Relaxed structures from a DFT study of InSb (F-43m) with As on 3.12% of the Sb sites (4.5×10²⁰ cm⁻³); periodic array of neutral dopants, at the undoped r2SCAN+rVV10 lattice

They can include metastable forms, forms that only their symmetry keeps from distorting, and reference structures, such as a clean host or a free molecule. Many lattices were held, and may come from another functional.

A doped cell (1 As, 32 In and 31 Sb atoms), relaxed in r2SCAN on the undoped crystal's lattice:
64
Lattice="13.0415 0 0 0 13.0415 0 0 0 13.0415" pbc="T T T"
In -0.001 0.001 0.006
In 6.535 0.004 0.017
In 3.242 3.259 0.018
In 9.78 3.262 0.007
In 6.521 6.521 0.002
In 13.038 6.508 0.016
In 3.261 9.781 0.001
In 9.783 9.799 0.018
Sb 4.888 4.89 1.633
Sb 1.629 8.151 1.634
Sb 8.152 8.153 1.634
Sb 4.891 11.413 1.634
Sb 1.6 1.633 1.662
Sb 8.179 1.627 1.661
Sb 11.415 4.864 1.66
Sb 11.408 11.443 1.664
In 3.256 0 3.261
In 12.958 3.18 3.349
In 6.522 3.26 3.261
In 3.248 6.508 3.266
In 9.782 6.519 3.262
In 0.001 9.785 3.261
In 6.534 9.796 3.266
In 9.864 0.086 3.352
Sb 4.889 1.631 4.892
As 11.405 1.64 4.902
Sb 1.604 4.866 4.892
Sb 8.171 4.87 4.893
Sb 4.886 8.157 4.892
Sb 11.411 8.153 4.892
Sb 1.598 11.444 4.895
Sb 8.177 11.439 4.892
In 12.956 0.087 6.444
In 6.521 0.001 6.522
In 9.851 3.191 6.45
In 3.257 3.262 6.524
In 6.528 6.514 6.518
In 13.04 6.519 6.522
In 3.242 9.799 6.518
In 9.78 9.784 6.525
Sb 1.604 1.629 8.127
Sb 8.171 1.634 8.13
Sb 11.407 4.87 8.131
Sb 11.413 11.439 8.127
Sb 4.892 4.89 8.152
Sb 1.627 8.153 8.151
Sb 8.152 8.15 8.152
Sb 4.888 11.414 8.151
In 3.248 0.004 9.772
In 9.78 0.002 9.78
In -0.001 3.261 9.779
In 6.528 3.257 9.776
In 3.26 6.522 9.782
In 9.785 6.514 9.777
In 6.52 9.782 9.782
In 13.039 9.795 9.771
Sb 4.887 1.631 11.419
Sb 11.411 1.631 11.414
Sb 1.627 4.89 11.413
Sb 8.153 4.889 11.413
Sb 4.891 8.151 11.412
Sb 11.412 8.157 11.419
Sb 1.628 11.414 11.414
Sb 8.152 11.415 11.414
